DFT results

Q: What does rev-vdW-DF2 give for Mg2Rh6C in Fm-3m?
A: The atomic volume is 13.8 Å³/atom.

Task: estimate the vdW-DF3-opt1 result for Cu3PTe4 in P-43m.
Answer: atomic volume 25.7 Å³/atom

Task: estimate the DFT (PBEsol) result for Zr3RhSi3Ge2 in P-62m.
Answer: atomic volume 16.3 Å³/atom

Q: What does r²SCAN+SOC give for Ba2ScO3 in Immm (uniaxial strain ε = +1.5% along [001])?
A: The atomic volume is 18.6 Å³/atom.

Task: estimate the r2SCAN meta-GGA result for In2SnTe5 in P1.
Answer: atomic volume 40.5 Å³/atom

Q: What does optB86b-vdW give for TaNb3C2N2 in P3m1?
A: The atomic volume is 11.3 Å³/atom.

Q: What does TM give for Sr2Ag2PAs in P-6m2 (at p = 2 GPa)?
A: The atomic volume is 22.7 Å³/atom.

Task: estimate the rVV10 result for SnPtS2TeSe in C2/m (uniaxial strain ε = +1.2% along [010]).
Answer: atomic volume 24.6 Å³/atom

Experimentally, NbCr2 (Fd-3m) has a volume of 14.13 Å³/atom (diffraction).
Task: estimate the DFT (PBEsol) result for NbCr2 in I41/amd.
Answer: atomic volume 13.5 Å³/atom

Task: estimate the DFT (PBEsol) result for K3TaSeTe3 in R3m (+2.4% uniaxial strain along [1-100]).
Answer: atomic volume 36.1 Å³/atom

Task: estimate the r2SCAN meta-GGA result for Ga7NSb6 in I-4m2.
Answer: atomic volume 25.7 Å³/atom

Q: What does r²SCAN+rVV10+SOC give for Rh7Ga in Fm-3m (+1.6% uniaxial strain along [001])?
A: The atomic volume is 13.7 Å³/atom.